DFT results

When MgTi2Zn [P4mm] (on the lattice of MgSc2Zn) is calculated with HSEsol+SOC, the density of electronic states g(E) within roughly 0.2 eV on either side of the Fermi level is 0.563 states/eV per atom and the mean magnitude of the group velocity on the Fermi surface is 3.931 10⁵ m/s.
We ran r2SCAN meta-GGA on HfPd3 [Pm-3m] and found that its mean atomic volume is 15.8 A^3/atom. When HfPd3 (P63/mmc) is measured, the volume is 15.57 Å³/atom (diffraction).
When WHfSi [Ima2, orthorhombic] is calculated with DFT (PBEsol), the bulk resistivity at room temperature is 43.1 uOhm cm.
When tetragonal barium peroxide [I4/mmm, tetragonal] is calculated with HSE06+BSE, the binding energy of the lowest Q = 0 exciton is 0.926 eV and the index of refraction n at a wavelength of 589 nm accounting for electron-hole attraction is 1.912. In experiments on it, the refractive index is 1.775 (at 589 nm, middle principal value).
We ran HSE06 hybrid DFT on Al₄P₂AsSb [Amm2, orthorhombic] (+1.5% biaxial strain in the (001) plane, other dimensions held) and found that its calculated min. direct gap is 1.319 eV.
We ran r2SCAN meta-GGA on MgS [P63mc] (at 10 GPa) and found that its calculated min. direct gap is 4.659 eV.
When TaRhAgCu [F-43m] is calculated with PET-OMat-S (machine-learned potential), the E_form is 0.10 eV/atom.
When ZnAgCuGeS₄ [I4̄, tetragonal] is calculated with GAM, the me* is 0.18 m₀.
We ran r2SCAN meta-GGA on ordered Mg₃Al₀.₅In₀.₅ [P4/mmm, tetragonal] and found that its E_form is -0.05 eV/atom.
When baddeleyite-type TiO2 [P21/c] (+3% biaxial strain in the (001) plane) is calculated with PET-MAD-S 1.6 (machine-learned potential) (remark: doubtful), the elastic strain energy is -12.74 meV per atom and the mean biaxial stress (tension positive) is -0.505 GPa.
When Sn₂Be₂P₃As [C2, monoclinic] is calculated with DFT (PBEsol) (remark: without LO-TO splitting), the highest optical phonon frequency at Γ is 587 cm⁻¹.
We ran optB86b-vdW on PtAl [P4/mmm, tetragonal] and found that its mean atomic volume is 14.6 A^3/atom.
We ran r2SCAN meta-GGA on Ga₃ZnPt₂Mg₃ [P6̄2m, hexagonal] and found that its E_form is -0.54 eV/atom.
When D022 vanadium trialuminide [I4/mmm, tetragonal] (+1% biaxial strain in the (110) plane, other dimensions held) is calculated with r2SCAN meta-GGA, the softest optical mode frequency at q = 0 (negative if unstable) is 221.1 cm⁻¹.
When Sn₄Mg₂NaKO₁₀F₂ [C2/m, monoclinic] is calculated with SevenNet-l3i5 (machine-learned potential) (remark: without LO-TO splitting), the highest optical phonon frequency at Γ is 720 cm⁻¹.
We ran MACE-MPA-0+D3(BJ) (machine-learned potential) on GaZn2SbSO5 [P1] and found that its E_form is -1.46 eV/atom.